DFT results

Crystal & Symmetry & Case & experimental value & Theory & Remark & Result \\
\hline
Na2Mn2AsSb & P4mm & - & - & GGA-PBEsol & - & magnetic moment 0.00 μB/atom \\
rhombohedral ordered Cd0.6Hg0.4S0.6Se0.4 & No. 160 & biaxial ε_∥ = -0.5%, (0001) plane & - & GGA-PBE & - & lattice constant a 4.263 Å; lattice constant c 52.71 Å; density 5.959 g/cm³; mean distance to the nearest neighbour 2.595 Å; shortest distance from S to its first shell of neighbours 2.563 Å; longest distance from S to its first shell of neighbours 2.603 Å \\
hexagonal WReS2Se2 & No. 187 & biaxial ε_∥ = +2.25%, (0001) plane & - & optB88-vdW & - & volume 20.0 Å³/atom \\
rhombohedral CdSnN2 & No. 160 & - & - & GGA-PBE & - & volume 16.3 Å³/atom \\
orthorhombic KTlAl2F8 & No. 65 & biaxial ε_∥ = +1%, (001) plane & - & GGA-PBEsol & - & lattice constant a 7.250 Å; lattice constant b 7.250 Å; lattice constant c 6.228 Å; density 4.559 g/cm³; mean distance to the nearest neighbour 1.984 Å; shortest distance from K to its first shell of neighbours 2.891 Å \\
hexagonal TaWMo2S8 & No. 187 & - & - & optB88-vdW & doubtful: it includes the strain energy of another functional's geometry & formation energy -1.14 eV/atom \\
SnGeO4 & Cmmm & - & - & GGA-PBE & - & lowest optical phonon at the zone centre (negative if imaginary) 40.58 cm⁻¹ \\
orthorhombic TiSiO4 & No. 65 & biaxial ε_∥ = +0.75%, (001) plane & - & GGA-PBEsol & - & energy relative to the unstrained cell 1.228 meV/atom; mean in-plane stress, positive in tension 3.274 GPa \\
CuPt-ordered In0.5Ga0.5As & No. 160 & (0001) biaxial strain, ε_∥ = +1%, ε_⊥ = 0 & - & PET-OMAD-S (machine-learned potential) & - & lowest optical phonon at the zone centre (negative if imaginary) 45.41 cm⁻¹ \\
rhombohedral ordered In1.5Ga0.5O3 & No. 146 & (0001) biaxial strain, ε_∥ = -3%, ε_⊥ = 0 & - & GGA-PBEsol & - & mean in-plane stress, positive in tension -15.89 GPa \\
hexagonal InBN2 & No. 187 & - & - & optB88-vdW & without LO-TO splitting & highest zone-center phonon 885 cm-1 \\
sphalerite-type CdSe & - & - & band gap 1.7 eV (sphalerite, 300 K, direct) & PBE0 & - & theoretical band gap 2.11 eV \\
PtSSe & P1 & - & - & PBE+D3(BJ) & - & density 9.078 g/cm³; mean distance to the nearest neighbour 2.435 Å; lattice constant a 6.035 Å; lattice constant b 6.041 Å; lattice constant c 7.346 Å \\
orthorhombic Hf2TiWSi8 & No. 21 & shear strain of +3.38% between the [001] and [100] directions & - & PET-OMAD-S (machine-learned potential) & - & energy relative to the unstrained cell 5.098 meV/atom; shear stress 3.345 GPa \\
orthorhombic ordered Zr0.25Ti0.75Si2 & No. 38 & -1.5% [100] uniaxial strain & - & GGA-PBEsol & - & volume 14.4 Å³/atom \\
orthorhombic GeSc2Se2Te2 & No. 44 & -1% [001] uniaxial strain & - & GGA-PBE & - & longest distance from Te to its first shell of neighbours 3.120 Å; mean transverse strain 0.126 % \\
L10 NiPt & - & - & - & EAM (force field) & - & shear modulus (Hill average) 57.15 GPa; Young's modulus (Hill average) 157.5 GPa; elastic constant C11 301.0 GPa; elastic constant C12 155.1 GPa; elastic constant C13 195.6 GPa; elastic constant C33 239.7 GPa \\
rock-salt ZnTe & Fm-3m & - & ZnTe (F-43m): density 5.72 g/cm³ & GGA-PBEsol & doubtful & density 7.062 g/cm³; mean distance to the nearest neighbour 2.831 Å; mean distance from the Zn site to its 6 nearest neighbours 2.831 Å \\
D022 TaAl3 & I4/mmm & -1% uniaxial strain along [001] & unstrained TaAl3 (I4/mmm): band gap 0 eV (metallic, no gap) & vdW-DF-C09 & - & theoretical band gap 0.00 eV \\
SiP2O7 & P63/m & -1.5% biaxial strain in the (0001) plane & unstrained SiP2O7 (cubic, Pa-3): highest zone-centre phonon 1234 cm⁻¹ (polycrystal, Ag mode, Raman spectroscopy) & GGA-PBEsol & without LO-TO splitting & highest zone-center phonon 1263 cm-1 \\
trigonal ordered Ga0.75Al0.25As & No. 156 & +3.6% [0001] uniaxial strain & - & rev-vdW-DF2 & - & volume 24.4 Å³/atom \\
tetragonal Ag2ZnPbS4 & No. 121 & - & - & r²SCAN & - & formation energy -0.36 eV/atom \\
tetragonal Sr2RuNbO6 & No. 87 & biaxial ε_∥ = +0.8%, (001) plane & - & GGA-PBEsol & - & magnetic moment 0.10 μB/atom \\
tetragonal ordered Ge0.8Sn0.2 & No. 119 & - & - & PET-MAD-S 1.6 (machine-learned potential) & - & shear modulus (Hill average) 31.35 GPa; Young's modulus (Hill average) 79.05 GPa; elastic constant C11 99.97 GPa; elastic constant C12 26.71 GPa; elastic constant C13 38.81 GPa; elastic constant C33 86.62 GPa \\
hexagonal ScKO2 & No. 194 & under 1.5 GPa pressure & - & r²SCAN & - & volume 15.5 Å³/atom \\
orthorhombic SnSi3CGe3 & No. 25 & biaxial ε_∥ = -3.6%, (001) plane & - & r²SCAN & - & density of states within about 0.2 eV of the Fermi level 0.125 states/eV per atom; mean in-plane stress, positive in tension -6.600 GPa \\
TiTaCSi & R3m & - & - & r²SCAN & - & formation energy -0.61 eV/atom \\
hexagonal ordered W0.75Mo0.25Te2 & No. 187 & biaxial ε_∥ = +3%, (0001) plane & - & rev-vdW-DF2 & doubtful & hole mass (harmonic mean over directions) 1.122 m_e \\
Fe2STe & - & sheet & - & GGA-PBEsol & doubtful & work function 4.34 eV \\
orthorhombic Co5Ru3Si2Ge2 & No. 25 & fixed Co5Ni3Si2Ge2 cell & - & GGA-PBE & - & theoretical band gap 0.00 eV \\
cubic double perovskite Cs2InBiBr6 & - & - & - & GGA-PBE & - & Poisson's ratio (Hill average) 0.342; longitudinal speed of sound in a polycrystal 2.618 km/s; transverse speed of sound in a polycrystal 1.283 km/s; elastic Debye temperature 124.1 K \\
cubic PtFe & No. 221 & fixed CoFe cell & unstrained PtFe (P4/mmm): saturation moment per atom 1.7 μB (magnetization) & GGA-PBE & - & magnetic moment 1.45 μB/atom \\